DFT results

WN2 [Fd-3m] (+3% [001] uniaxial strain) was studied in PBE, where its energy relative to the unstrained cell equals 4.122 meV/atom and its uniaxial stress, positive in tension equals 1.760 GPa.

Within PET-OMAD-S (machine-learned potential), a sheet of YCl3 (-1.5% biaxial strain in its plane) (remark: without LO-TO splitting) is found to have a highest zone-center phonon frequency of 305 cm-1.

2H-SnS2 (biaxially strained by +1.6% in the (0001) plane, cell otherwise fixed) was studied in PBE+D3(BJ) (remark: without LO-TO splitting), where its highest zone-center phonon frequency equals 324 cm-1. As measured, unstrained SnS2 (P-3m1) has a highest zone-centre phonon of 339 cm⁻¹ (single crystal, room-temperature far-infrared reflectivity).

BaSrHfSnO6 [F-43m] was studied in PW91, where its calculated smallest direct gap equals 3.645 eV.

Within HSE06, an ultrathin sheet of NbSeI2 is found to have an ionization energy of 5.8 eV.

W2MoO9 [Cmmm] ((010)-plane biaxial strain: +2%) was studied in PBE, where its volume equals 16 Å³/atom.

CdMnAsCl [P-6m2] was studied in LAK, where its net magnetic moment equals 1.3 μB/atom.

AgAlSb4O12 [P2/m] (+6.75% shear strain between [100] and [010]) was studied in PBEsol, where its mean distance to the nearest neighbour equals 1.988 Å, its shortest distance from Ag to its first shell of neighbours equals 2.240 Å and its longest distance from Ag to its first shell of neighbours equals 2.402 Å.

Within BLYP, AlB2-type WB2 is found to have a density of states within about 0.2 eV of the Fermi level of 0.549 states/eV per atom, a mean Fermi velocity of 6.256 10⁵ m/s, a shear modulus (Hill average) of 130.5 GPa, a Young's modulus (Hill average) of 339.9 GPa, an elastic constant C11 of 577.4 GPa and an elastic constant C12 of 149.4 GPa.

rock-salt CoO [Fm-3m] was studied in PBE (remark: not the ground state), where its net magnetic moment equals 1.4 μB/atom.

Within SevenNet-l3i5+D3(BJ) (machine-learned potential), Y2HfTiO7 [Cm] is found to have a lowest optical phonon at the zone centre (negative if imaginary) of 82.67 cm⁻¹.

Within rSCAN, ZrSn2PtS8 [C2/m] (remark: doubtful: it includes the strain energy of another functional's geometry) is found to have a formation energy of -0.8 eV/atom.

Within PBEsol, Sn4SeSTe2 [P2/m] is found to have a mean distance from the Sn site to its 6 nearest neighbours of 3.035 Å.

GeTaCSn [P3m1] was studied in PET-OMAD-S (machine-learned potential), where its shear modulus (Hill average) equals 26.55 GPa, its Young's modulus (Hill average) equals 73.59 GPa, its elastic constant C11 equals 125.7 GPa, its elastic constant C12 equals 88.89 GPa, its elastic constant C13 equals 80.15 GPa and its elastic constant C33 equals 250.4 GPa.

Within r2SCAN, ordered AlP0.75As0.25 [Amm2] (+1.2% [010] uniaxial strain) is found to have a lattice constant a of 3.909 Å, a lattice constant b of 7.911 Å, a lattice constant c of 10.99 Å, a density of 2.696 g/cm³, a mean distance to the nearest neighbour of 2.387 Å and a shortest distance from P to its first shell of neighbours of 2.378 Å.

Within PBE, Nb2WRuO8 [Cmm2] ((001)-plane biaxial strain: +1%) is found to have a volume of 12 Å³/atom.

zinc-blende GaAs (+3% [110] uniaxial strain) was studied in PBE (remark: without LO-TO splitting), where its highest zone-center phonon frequency equals 255 cm-1. Measurements on unstrained GaAs (F-43m) find a highest zone-centre phonon of 267.5 cm⁻¹ (zone-centre TO phonon).

Within PBE+U, Tl2MnGaF7 [Imma] is found to have a volume of 17 Å³/atom.

Cs2TaNbS6 [Fm-3m] was studied in PBE, where its formation energy equals -1.0 eV/atom.

Within HSE06@PBE, rhombohedral CsGeBr3 [R3m] is found to have a calculated band gap of 0.9 eV.

Within TPSS, HfZr3C2N2 [Cm] is found to have a density of states within about 0.2 eV of the Fermi level of 0.253 states/eV per atom.

Fe2PtPd2Ni3 [Pmm2] was studied in PET-OMat-S (machine-learned potential), where its volume equals 13 Å³/atom.

Within PW91, tetragonal BiFeO3 is found to have a net magnetic moment of 0.0 μB/atom. Experiment gives BiFeO3 (perovskite) a saturation moment per atom of 0.01 μB (in a saturating field, 5 K, weak ferromagnetism of canted antiferromagnet, epitaxial film, SQUID magnetometry).

Mn2Ni [P4/nmm] was studied in MACE-MPA-0 (machine-learned potential) (remark: without LO-TO splitting), where its highest zone-center phonon frequency equals 216 cm-1.

Within PBE, MnCoSb2As2 [Pm] (under 8 GPa pressure) is found to have a volume of 17 Å³/atom.

Within SCAN, MnV2O4 [Fd-3m] is found to have a largest spin moment on one atom of 4.363 μB. Measurements on MnV2O4 (Fd-3m) find an ordered moment of 4.2 μB (for Mn, roughly, at 5 K, by neutron diffraction, on a powder).

Within PBE, VCuO4 [Imma] (+1% uniaxial strain along [001]) is found to have a calculated band gap of 0.3 eV.

SnHfO4 [P-421m] (-3% [110] uniaxial strain) was studied in r2SCAN, where its mean transverse strain equals 0.504 %.

Within PBEsol, RuCuTi2 [P4/mmm] (remark: without LO-TO splitting) is found to have a highest zone-center phonon frequency of 318 cm-1.

Within PBEsol, IrCo2Si6 [P-3m1] is found to have a density of states within about 0.2 eV of the Fermi level of 0.311 states/eV per atom.

Ta3Al5 [Pmmm] (+1.2% biaxial strain in the (010) plane) was studied in r2SCAN, where its density of states within about 0.2 eV of the Fermi level equals 0.435 states/eV per atom, its energy relative to the unstrained cell equals 3.401 meV/atom and its mean in-plane stress, positive in tension equals 2.773 GPa.

ZrSi2 [Fm-3m] was studied in PBE, where its density of states within about 0.2 eV of the Fermi level equals 0.934 states/eV per atom, its mean Fermi velocity equals 4.609 10⁵ m/s and its energy relative to the Cmcm structure equals 872.7 meV/atom.